Formula	Symmetry	Case	Method	Remark	Result	experiment
ordered GaSe<sub>0.5</sub>S<sub>0.5</sub>	#186	-	PBE+D3(BJ)	-	lowest optical phonon at the zone centre (negative if imaginary) 23.88 cm⁻¹	-
spinel Al<sub>2</sub>CdSe<sub>4</sub>	-	-	DFT (r2SCAN)	-	Poisson's ratio (Hill average) 0.322; longitudinal speed of sound in a polycrystal 4.707 km/s; transverse speed of sound in a polycrystal 2.412 km/s; elastic Debye temperature 283.2 K	-
Al<sub>2</sub>GaSb<sub>3</sub>	#9	-	DFT (PBE)	-	energy relative to the Imm2 order -0.026 meV/atom	-
CuAl<sub>2</sub>	#164	+2.4% biaxial strain in the (0001) plane	r²SCAN+rVV10	-	density of states within about 0.2 eV of the Fermi level 0.229 states/eV per atom	-
HgGeS<sub>2</sub>	#187	-	rev-vdW-DF2	doubtful: the cell's symmetry or starting geometry may have kept it from a lower structure	density 5.101 g/cm³; mean distance to the nearest neighbour 2.477 Å; lattice constant a 4.213 Å; lattice constant c 14.29 Å; mean distance from the Ge site to its 3 nearest neighbours 2.485 Å	-
IrTe<sub>2</sub>	#12	+2% biaxial strain in the (001) plane	DFT (r2SCAN)	-	volume 24.7 Å³/atom	unstrained IrTe2 (C2): volume = 23.77 Å³/atom (100 K, diffraction)
PbHgSe2	-	sheet	DFT (r2SCAN)	doubtful	electron affinity 5.50 eV	-
Eu2CdZn	P4/mmm	at 2 GPa	RPBE	doubtful	density of states within about 0.2 eV of the Fermi level 0.582 states/eV per atom; mean Fermi velocity 5.350 10⁵ m/s; spin polarisation near the Fermi level -1.24 %	-
ordered In<sub>0.5</sub>Ga<sub>0.5</sub>S<sub>0.75</sub>Se<sub>0.25</sub>	#156	+1.5% biaxial strain in the (0001) plane, other dimensions held	HSE06@PBE	-	theoretical smallest direct gap 1.336 eV	-
PbSnSeTe	P4/mmm	-	DFT-LDA	-	theoretical band gap 0.00 eV	-
cubic perovskite PbCsI<sub>3</sub>	-	-	HSE06@PBE	-	theoretical band gap 1.86 eV	-
ordered MgSe<sub>0.25</sub>Te<sub>0.75</sub>	#156	-1.5% biaxial strain in the (0001) plane, other dimensions held	PW91	-	theoretical band gap 2.06 eV	-
Al2NP	R3m	+1.6% uniaxial strain along [1-100]	PET-OMat-S (machine-learned potential)	-	volume 15.3 Å³/atom	-
ordered In<sub>0.4</sub>Ga<sub>0.6</sub>As	#119	+1.5% uniaxial strain along [110]	DFT (PBEsol)	without LO-TO splitting	highest zone-center phonon 258 cm-1	unstrained In0.4Ga0.6As (alloy, F-43m): highest zone-centre phonon = 260 cm⁻¹ (far-infrared reflectivity)
ordered Cs<sub>0.5</sub>Rb<sub>0.5</sub>InBr<sub>0.5</sub>Cl<sub>2.5</sub>	#44	-	PET-OMat-S+D3(BJ) (machine-learned potential)	-	formation energy -1.67 eV/atom	-
Sr4P3	I-43d	-	DFT (PBE)	without LO-TO splitting	highest zone-center phonon 223 cm-1	-
CuNiCo	#107	+2% biaxial strain in the (100) plane, other dimensions held	DFT (PBEsol)	doubtful	energy relative to the unstrained cell 11.98 meV/atom	-
SnZn<sub>6</sub>Se<sub>7</sub>	#139	-	PET-OMat-S (machine-learned potential)	-	formation energy -0.38 eV/atom	-
NbMoN<sub>2</sub>	#187	-	PET-MAD-S 1.6 (machine-learned potential)	-	volume 10.4 Å³/atom	-
In<sub>2</sub>PBr	-	sheet, +1.2% biaxial strain in its plane	PBE+D3(BJ)	-	electron affinity 5.36 eV	-
FeLiAs	#129	-	AM05	-	density of states within about 0.2 eV of the Fermi level 0.807 states/eV per atom; spin polarisation near the Fermi level -34.92 %; largest spin moment on one atom 1.206 μB	-
In<sub>4</sub>FeMnO<sub>8</sub>	#216	+2% biaxial strain in the (001) plane	AM05	not the ground state	largest spin moment on one atom 3.962 μB	-
Mn<sub>2</sub>Ca<sub>2</sub>N	#123	-	PET-OMat-S (machine-learned potential)	-	elastic Debye temperature 342.7 K	-
Sb2Se2Te	-	sheet, -0.8% biaxial strain in its plane	DFT-LDA	-	hole mass (harmonic mean over directions) 0.393 m_e; energy relative to the unstrained cell 1.150 meV/atom; mean in-plane stress, positive in tension -0.758 N/m	-
VHfS<sub>4</sub>	#65	-	DFT (PBEsol)	-	density of states within about 0.2 eV of the Fermi level 0.600 states/eV per atom; spin polarisation near the Fermi level 83.59 %; largest spin moment on one atom 1.006 μB	-
Bi<sub>2</sub>Nb<sub>2</sub>BaO<sub>11</sub>	#166	-	DFT (PBEsol)	-	electron effective mass 0.34 m_e	-
CuAg<sub>2</sub>O<sub>3</sub>	#15	+4.5% uniaxial strain along [100], other dimensions held	DFT (PBEsol)	-	mean distance to the nearest neighbour 2.005 Å; shortest distance from Cu to its first shell of neighbours 1.931 Å; longest distance from Cu to its first shell of neighbours 1.945 Å	-
Pb<sub>2</sub>CGe	#115	-	PET-OMAD-S (machine-learned potential)	-	formation energy 1.02 eV/atom	-
In<sub>3</sub>Li	#221	-	DFT-LDA	without LO-TO splitting	highest zone-center phonon 224 cm-1	-
Cr<sub>2</sub>N	#162	on the lattice of Ta2N	DFT (PBE)	-	magnetic moment 0.54 μB/atom	-
ordered Sn<sub>0.5</sub>Ge<sub>0.5</sub>	#194	-	DFT (r2SCAN)	-	volume 24.2 Å³/atom	-
ordered Ta<sub>0.5</sub>Nb<sub>0.5</sub>C	#8	-	PET-MAD-S 1.6 (machine-learned potential)	-	volume 11.2 Å³/atom	-